First-principles data

Cu3Nb (P4/nmm) by r2SCAN meta-GGA → formation enthalpy 0.0 eV per atom
GaAlRb2SiGe (Cm) by r2SCAN meta-GGA → mean nearest-neighbour (NN) distance of gallium for a coordination number of 3 2.441 angstrom, mean nearest-neighbour (NN) distance of aluminum for a coordination number of 3 2.455 angstrom
Al7P4As2Sb (R3m) by HSE06 hybrid DFT → computed Eg (direct) 1.428 eV, hole effective mass mh* harmonically averaged over directions 0.287 mₑ
Zn3CdO4 (R3m), in the MgZn3O4 lattice by mBJ → computed Eg (direct) 1.567 eV [experiment: Zn3CdO4 (alloy, P63mc): band gap 2.46 eV (film, near-band-edge luminescence)]